DFT results

MACE-MPA-0 (machine-learned potential) gives monoclinic Ga₂Ca₃Sb₄ (space group C2/c) (remark: without LO-TO splitting) a highest Γ-point phonon frequency of 205 cm-1. r2SCAN meta-GGA gives tetragonal Ag₂MgGeSe₄ (space group I-4) (remark: without LO-TO splitting) a highest Γ-point phonon frequency of 279 cm-1. GGA-PBEsol predicts that HfTiAsP (space group P-6m2) (remark: without LO-TO splitting) has a highest Γ-point phonon frequency of 403 cm-1. r2SCAN meta-GGA gives rhombohedral Lu₄Ba₃O₉ (space group R3) (remark: without LO-TO splitting) a highest Γ-point phonon frequency of 685 cm-1. GGA-PBEsol gives anatase TiO₂ (space group I4₁/amd) (+1.5% [001]/[100] shear strain) (remark: without LO-TO splitting) a highest Γ-point phonon frequency of 619 cm-1. In experiments on unstrained TiO2 (anatase, I41/amd), the highest zone-centre phonon is 639 cm⁻¹ (powder, Raman). HSE06+D3 predicts that 3R-GaSe (ε_[1-100] = -2%, uniaxial) (remark: without LO-TO splitting) has a highest Γ-point phonon frequency of 314 cm-1. In experiments on unstrained GaSe (γ, R3m), the highest zone-centre phonon is 307.4 cm⁻¹ (single crystal, 298 K, A1 mode, Raman scattering). GGA-PBEsol gives CaMgS2 (space group R-3m) (remark: without LO-TO splitting) a highest Γ-point phonon frequency of 313 cm-1. r2SCAN+D3(BJ) gives monoclinic BSH (space group P2₁/m) (remark: without LO-TO splitting) a highest Γ-point phonon frequency of 2667 cm-1. GGA-PBEsol gives RbCaSbI6 (space group P312) (remark: without LO-TO splitting) a highest Γ-point phonon frequency of 189 cm-1. r2SCAN meta-GGA predicts that monoclinic ordered In₂S₂.₅Te₀.₅ (space group C2/m) (remark: without LO-TO splitting) has a highest Γ-point phonon frequency of 337 cm-1. GGA-PBEsol gives tetragonal AlAgHg₂S₄ (space group I-42m) (remark: without LO-TO splitting) a highest Γ-point phonon frequency of 416 cm-1. GGA-PBEsol gives monoclinic InScK₂O₄ (space group P2/m) (remark: without LO-TO splitting) a highest Γ-point phonon frequency of 509 cm-1. PET-OMAD-S (machine-learned potential) predicts that tetragonal Ta₂Si (space group I4/mcm) (ε_biax = +3% in the (001) plane) (remark: without LO-TO splitting) has a highest Γ-point phonon frequency of 444 cm-1. DFT-LDA predicts that Ag2ZnGeSe2Te2 (space group C2) (remark: without LO-TO splitting) has a highest Γ-point phonon frequency of 248 cm-1. PET-OMat-S (machine-learned potential) gives tetragonal Co₂LaGeSi (space group I4mm) (remark: without LO-TO splitting) a highest Γ-point phonon frequency of 369 cm-1. GGA-PBEsol gives orthorhombic HfSrO₃ (space group Imma) (remark: without LO-TO splitting) a highest Γ-point phonon frequency of 808 cm-1.